DFT results

HfMg (P-6m2); DFT-PBE; mass per unit volume 7.657 g/cm3; mean nearest-neighbour distance 3.049 Å; a-axis lattice constant 3.049 Å; c-axis length 5.462 Å; average distance from the Mg site to its 12 nearest neighbors 3.149 Å
HfZrSi4N6 (P3m1); DFT-PBEsol; mass per unit volume 6.194 g/cm3; mean nearest-neighbour distance 1.962 Å; a-axis lattice constant 2.824 Å; c-axis length 18.09 Å; average distance from the Si site to its 6 nearest neighbors 2.060 Å
CrSiO4 (Cmmm); DFT-PBEsol; mass per unit volume 4.619 g/cm3; mean nearest-neighbour distance 1.808 Å; a-axis lattice constant 6.110 Å; lattice constant b 6.137 Å; c-axis length 2.763 Å; average distance from the Si site to its 6 nearest neighbors 1.795 Å
Hf (Fm-3m); DFT-PBEsol; mass per unit volume 13.80 g/cm3; mean nearest-neighbour distance 3.120 Å; a-axis lattice constant 4.413 Å; average distance from the Hf site to its 12 nearest neighbors 3.120 Å; vs observed: Hf (hexagonal, P63/mmc): density 13.31 g/cm³ (298 K)
GaN (P-6m2); rev-vdW-DF2; mass per unit volume 5.123 g/cm3; mean nearest-neighbour distance 1.859 Å; a-axis lattice constant 3.221 Å; c-axis length 6.043 Å; average distance from the Ga site to its 3 nearest neighbors 1.859 Å; vs observed: GaN (hexagonal, P63mc): density 6.1 g/cm³ (293 K)
Ge2V3C3Sn2 (P3m1); DFT-PBE; mass per unit volume 5.587 g/cm3; mean nearest-neighbour distance 2.116 Å; a-axis lattice constant 3.398 Å; c-axis length 16.98 Å; mean radius of the first coordination shell around the vanadium site 2.070 Å
Mn2Cu3Ni3 (P-4m2); DFT-PBE; mass per unit volume 8.281 g/cm3; mean nearest-neighbour distance 2.561 Å; a-axis lattice constant 3.634 Å; c-axis length 7.238 Å; average distance from the Cu site to its 12 nearest neighbors 2.567 Å
InB5N3P3 (Amm2); r2SCAN+D3(BJ); mass per unit volume 2.744 g/cm3; mean nearest-neighbour distance 1.644 Å; a-axis lattice constant 6.270 Å; lattice constant b 2.576 Å; c-axis length 22.76 Å; mean radius of the first coordination shell around the indium site 2.264 Å
Zr2Au2In (P4/mbm); DFT-PBE; mass per unit volume 10.96 g/cm3; mean nearest-neighbour distance 2.830 Å; a-axis lattice constant 7.636 Å; c-axis length 3.593 Å; average distance from the Au site to its 9 nearest neighbors 2.901 Å
ZnGeO2 (P4mm); rev-vdW-DF2; mass per unit volume 4.690 g/cm3; mean nearest-neighbour distance 2.022 Å; a-axis lattice constant 3.788 Å; c-axis length 4.195 Å; average distance from the Zn site to its 4 nearest neighbors 1.991 Å
ZrSi (Cmcm); DFT-PBEsol; mass per unit volume 4.934 g/cm3; mean nearest-neighbour distance 2.727 Å; a-axis lattice constant 3.691 Å; lattice constant b 6.386 Å; c-axis length 6.814 Å; average distance from the Zr site to its 10 nearest neighbors 3.055 Å; vs observed: a = 3.764, b = 9.917, c = 3.748 Å (diffraction, on the paper's own axes); ZrSi (B27, Pnma): density 5.69 g/cm³ (calculated from X-ray cell)
Ga5Al3P4As4 (Cm); DFT-PBEsol; mass per unit volume 4.127 g/cm3; mean nearest-neighbour distance 2.383 Å; a-axis lattice constant 17.11 Å; lattice constant b 3.933 Å; c-axis length 13.04 Å; interaxial angle β in the conventional cell 128.5 °